Computed values

Q: What does r2SCAN+rVV10 give for NaTaN2 (R-3m, no. 166)?
A: The formation energy is -1.16 eV/atom.

Q: What does r2SCAN+rVV10 give for K2CuTaSe4 (Fddd, no. 70)?
A: The formation energy is -1.09 eV/atom.

Q: What does DFT-r2SCAN give for NaZnP (P4/nmm, no. 129)?
A: The net magnetic moment is 0.00 μB/atom.

Task: estimate the DD-r2SCANH with spin-orbit coupling result for RbCu2TaSe4 (Ama2, no. 40).
Answer: excess of the least direct gap over the band gap by DD-r2SCANH 0.01 eV

Task: estimate the DFT-PBEsol result for LuNi2Al (Fm-3m, no. 225).
Answer: rise of pressure for each kelvin at fixed volume and 300 K by PBEsol 5.53 MPa/K

As measured, ThAs (Fm-3m) has a volume of 26.62 Å³/atom (diffraction).
Q: What does r2SCAN+rVV10 give for B1 thorium monoarsenide?
A: The volume is 26.9 Å³/atom.

Q: What does DFT-HSE06 give for potassium hexafluorogallate (Fm-3m, no. 225)?
A: The calculated band gap is 8.30 eV.

Q: What does DFT-r2SCAN give for Cs3GaF6 (Fm-3m)?
A: The net magnetic moment is 0.00 μB/atom.